Calculated properties

HSE06 hybrid DFT gives CsBrF6 (R-3m) (-3% uniaxial strain along [0001]) a mean ε_trans of 0.918 %.
r2SCAN meta-GGA predicts that Sc5YN6 (P4/mmm) (remark: doubtful) has an electron band mass of 0.24 m_e.
HSE06 hybrid DFT gives BeMn2Se2Te (P3m1) (remark: not the ground state) a cell volume per atom of 25.0 A^3/atom.
EAM (force field) predicts that Co2Ni4Pd (I4mm, No. 107) has a K_0 of 169 GPa.
DFT (PBEsol) predicts that Au5Sn (P2/m, No. 10) has a K_0 of 143 GPa.
r2SCAN meta-GGA predicts that CuGa2Ti6 (P-62m, No. 189) (in the Sc6CuGa2 lattice) has a DOS near E_F (about ±0.2 eV) of 1.378 states/eV per atom.
DFT-LDA gives GaNi2Ru (P4/mmm, No. 123) a lowest zone-centre optic mode frequency (negative when imaginary) of 120.4 cm-1.
r2SCAN meta-GGA gives As2NNi2Sr2 (C2/m, No. 12) (uniaxial strain ∥ [001]: +1%) a DOS near E_F (about ±0.2 eV) of 0.580 states/eV per atom, an E_strain of 0.661 meV per atom and a uniaxial stress (tension positive) of 1.046 GPa.
r2SCAN meta-GGA predicts that AlLaSi2 (P-3m1, No. 164) has a DOS near E_F (about ±0.2 eV) of 0.290 states/eV per atom.
BEEF-vdW predicts that Hf3SnC2 (P63/mmc) has a cell volume per atom of 15.9 A^3/atom.
rVV10 predicts that C4H9NO4Se (Pc, No. 7) (at 3 GPa) has a hole eff. mass (directional harmonic avg.) of 1.554 m_e.
MACE-MPA-0 (machine-learned potential) predicts that Au2InLa4Rh (R-3m, No. 166) has a lowest zone-centre optic mode frequency (negative when imaginary) of 10.14 cm-1.
PBEsol+DMFT predicts that Co10NiPtAl4 (Imm2) has a largest lasting magnetic moment of any d shell in the paramagnetic regime of 0.577 μ_B, a max. d-shell μ_inst of 1.522 μ_B and a quasiparticle mass renormalization of 1.878.
HSE06 hybrid DFT predicts that Al7As4Sb3 (R3) (+2.4% uniaxial strain along [0001], other dimensions held) has a computed E_g (direct) of 2.126 eV, a hole eff. mass (directional harmonic avg.) of 0.234 m_e, an E_strain of 5.904 meV per atom and a uniaxial stress (tension positive) of 3.045 GPa.
revTPSS predicts that GePb11 (P31m, No. 157) (remark: doubtful: it includes the strain energy of another functional's geometry) has a heat of formation of 0.44 eV atom⁻¹.
DFT (PBEsol) gives omega-titanium ([11-20], [1-100] shear strain component = +2.4%) a DOS near E_F (about ±0.2 eV) of 0.999 states/eV per atom, a ⟨v_F⟩ of 2.248 10⁵ m/s, an E_strain of 1.717 meV per atom and a shear stress of 1.386 GPa.
SCAN gives MoReSe8VW (Pmm2, No. 25) (remark: doubtful: it includes the strain energy of another functional's geometry) a heat of formation of -0.51 eV atom⁻¹.
revTPSS predicts that Al5InP2As4 (P3m1) has a cell volume per atom of 23.0 A^3/atom.
DFT (PBEsol) gives full-Heusler Co2MnSn (uniaxial strain ∥ [110]: +3%) a D_calc of 9.302 g/cm^3, an average distance from each atom to its closest neighbor of 2.539 Å, a shortest Mn–neighbor distance in the first coordination shell of 2.535 Å, a maximum distance from Mn to its first-shell neighbors of 2.599 Å and a mean ε_trans of -0.809 %.
HSE06 hybrid DFT predicts that Mg2S2SeTeZn2 (Pm, No. 6) (in the Mg2Cd2S2TeSe lattice) has a strong-absorption edge at α = 10 × 10⁴ cm⁻¹ of 3.806 eV, a reflectance at 589 nm of 16.65 %, a refractive index at a wavelength of 589 nm of 2.379, an extinction coefficient at 589 nm of 0.013, a refractive index at a wavelength of 193 nm of 2.319 and an extinction coefficient at 193 nm of 1.512.
rev-vdW-DF2 predicts that TiSn2Te6 (R-3) (R3 order with 67% unlike pairs) (remark: doubtful: it relaxed to a cell whose proportions differ from the given one's by over 8%) has a heat of formation of -0.29 eV atom⁻¹.
r2SCAN meta-GGA predicts that MgPd2Zr (Cmmm, No. 65) has a maximum distance from Zr to its first-shell neighbors of 3.370 Å.
mBEEF predicts that copper(II) sulfate (CuSO4) (C2/c, No. 15) has a maximum atom-resolved spin moment of 0.720 μ_B. As measured, CuSO4 (Pnma) has an ordered moment of 1 μB (for Cu, roughly, by neutron diffraction).
optB86b-vdW predicts that C6H18Cr2N12 (R-3, No. 148) (at 4 GPa) has a maximum atom-resolved spin moment of 2.887 μ_B.